SevenNet-0+D3(BJ) (machine-learned potential) predicts that a substitutional gallium impurity at the tin site (Ga_Sn) (next to 5 S and 1 Se) in triclinic SnSSe (space group P1) (substituted fraction x = 1/8) has a ΔE_sub of 0.20 eV.
MACE-MPA-0 (machine-learned potential) gives hexagonal ordered Hf0.25Zr0.75 (0001) (space group P63/mmc) (thickness t = 5.1 Å) a surface energy γ of 1.40 J/m^2.
DFT-LDA gives hcp magnesium a volume of 21.7 A^3/atom. In experiments on Mg (P63/mmc), the volume is 23.79 Å³/atom (diffraction).
WC gives orthorhombic PdPt2Au2Ag (space group Amm2) a DOS within ~0.4 eV of E_F of 0.576 states/eV per atom.
DFT (PBEsol) predicts that YAgW2O8 (space group C2/m) has a volumetric mass density of 7.681 g/cm3, an average nearest-neighbour interatomic distance of 1.904 Å, a lattice parameter a of 9.842 Å, a lattice parameter b of 10.71 Å, a c of 7.152 Å and a cell angle beta (conventional cell) of 127.4 deg.
DFT (PBEsol) predicts that cubic GaB3Sb4 (space group P-43m) has an E_form of 0.38 eV atom⁻¹.
DFT (PBEsol) predicts that hexagonal Ga3PAs2 (10-10) (space group P63mc) (thickness t = 3.4 Å) has an electron affinity (EA) of 3.54 eV.
DFT (PBEsol) predicts that orthorhombic LiFe2ZnAs2 (110) (space group Pmma) (thickness t = 3.8 Å) (remark: doubtful) has a vacuum work function of 4.39 eV.